According to r2SCAN meta-GGA, Ac₂Ba₂GeSe₂S (Pmma, no. 51) has a modulus of elasticity in shear of 29 GPa and a Young's modulus of elasticity of 72 GPa. According to r2SCAN meta-GGA, Sc₃Se₄ (I4/mmm, no. 139) has a magnetic moment per atom of 0.00 μ_B/atom. According to HSEsol, Al₇BeMgAg₇Te₁₆ (P2, no. 3) has a formation enthalpy of -0.48 eV atom⁻¹. At the HSEsol level, Be₇ZnCu₁₅TlGe₈Te₃₂ (P1, no. 1) shows a theoretical band gap Eg of 0.35 eV. At the HSE06 hybrid DFT level, orthorhombic SnCd₂O₄ shows a theoretical Eg^dir of 2.09 eV. According to r2SCAN meta-GGA, spinel CdIn2Se4 (Fd-3m) has a bulk modulus K of 60 GPa. According to r2SCAN meta-GGA, W₂PtN₃ (P-6m2, no. 187) has a magnetic moment per atom of 0.00 μ_B/atom. At the r2SCAN meta-GGA level, GaRhMo₆ (Pm-3, no. 200) shows a mean atomic volume of 15.1 Å3/atom. At the DFT-LDA level, MoW₂ZrScC₅ (Pm, no. 6) shows a mean atomic volume of 10.7 Å3/atom. According to r2SCAN meta-GGA, Al₃Na₃K₆H₄F₁₄ (Immm, no. 71) has a theoretical band gap Eg of 6.65 eV. According to r2SCAN+rVV10, TlNb₈Hf₄Si₁₂Sb₈Te₄ (I4/mmm, no. 139) (remark: the magnetic order is undecided) has a magnetic moment per atom of 0.01 μ_B/atom. At the r2SCAN meta-GGA level, NiCoB (P4/mbm, no. 127) shows a modulus of elasticity in shear of 124 GPa and a Young's modulus of elasticity of 323 GPa. According to HSE06 hybrid DFT, Th₃As₄ (R-3m, no. 166) has a theoretical Eg^dir of 0.30 eV. In the lab, Th3As4 (I-43d) shows a band gap of 0.43 eV (experimental value quoted from the Gmelin handbook). At the the study of doping limits (r2SCAN, against HSE06's band edges) level, Ba4Lu6O13 (Iba2) shows a p-type dopability limit above the valence band edge of 0.39 eV. According to r2SCAN, against HSE06's band edges, a nitrogen-on-oxygen substitution (N_O) in delafossite ScCuO₂ (R-3m, no. 166) has an acceptor energy level EA measured from the top of the valence band of 0.76 eV, a depth of the defect's deepest level from the nearer band edge of 0.76 eV, a peak position of the acceptor luminescence band of 2.38 eV and a classical carrier capture barrier ΔEb of 3.06 eV. According to DFT (PBEsol), Hf₅TlB₈Bi (P3m1, no. 156) has a mean atomic volume of 12.8 Å3/atom. At the DFT-LDA level, Ni₂Y (10-12) (P6/mmm, no. 191) (no spin) shows an electron work function of 3.77 eV. At the r2SCAN meta-GGA level, FeGaAlSe4 (P3m1) shows a bulk modulus K of 27 GPa. At the r2SCAN meta-GGA level, AlPt₄ (121) (I4/m, no. 87) shows an electron work function of 5.41 eV. At the r2SCAN meta-GGA level, Be₃CaO₄ (P-62c, no. 190) shows a mean atomic volume of 9.8 Å3/atom. According to r2SCAN meta-GGA, Pr₂Li₂Ge₃ (Cmcm, no. 63) has a volumetric mass density of 5.80 g/cc, a signed distance to the hull of all other phases (positive above) of -8 meV atom⁻¹ and a D(EF) of 0.16 per eV per atom. At the r2SCAN meta-GGA level, MoTi₃N₅ (Cm, no. 8) shows a mean atomic volume of 10.2 Å3/atom. At the DFT (PBEsol) level, In₂AgKS₄ (I-42m, no. 121) shows a mean atomic volume of 26.7 Å3/atom. At the DFT (PBEsol) level, Hf₄Ge₂Si₄SbTe (Amm2, no. 38) shows a theoretical band gap Eg of 0.00 eV. At the a learned potential, on slabs that it relaxed and DFT didn't level, Zr₄Sc₂GeSe₁₂ (C2/m, no. 12) shows an area-weighted surface energy of the Wulff shape (MLIP-relaxed slabs, no DFT relaxation) of 0.36 J/m2, a Wulff area fraction of the main facet family from slabs relaxed with a machine-learning potential but not with DFT of 59 %, an equilibrium morphology flatness from MLFF-optimised slabs without DFT re-optimisation of 3.04, an elongation of the equilibrium crystal shape from slabs relaxed with a machine-learned potential rather than DFT of 1.11 and a Wulff particle sphericity Ψ (surface slabs relaxed by a machine-learning force field, not DFT) of 0.71. At the r2SCAN+rVV10 level, the (10-2) surface of Bi3SbS6 (P21/m) shows an ionization potential (IP) of 5.47 eV. At the r2SCAN+rVV10 level, HfTl₂O₃ (001) (P2₁, no. 4) shows an ionization potential (IP) of 5.11 eV. At the r2SCAN meta-GGA level, Ir₁₀Co₈Mn₂B (P6₃/mmc, no. 194) shows a bulk modulus K of 256 GPa. At the DD-RSH-CAM with spin-orbit coupling level, BiNaS₂ (Fd-3m, no. 227) shows a theoretical band gap Eg of 1.95 eV. Measurements on BiNaS2 (alloy, Fm-3m) find a band gap of 1.4 eV (nanostructure, optical absorption). According to HSE06 hybrid DFT, Fe₃Mn₈H₂₂ (P-43m, no. 215) has a theoretical band gap Eg of 2.22 eV. According to r2SCAN+rVV10, NiBi₂O₄ (P4/ncc, no. 130) has a modulus of elasticity in shear of 36 GPa and a Young's modulus of elasticity of 93 GPa. According to r2SCAN meta-GGA, AlGaCaSi (P-3m1, no. 164) has a signed distance to the hull of all other phases (positive above) of 17 meV atom⁻¹ and a D(EF) of 0.20 per eV per atom.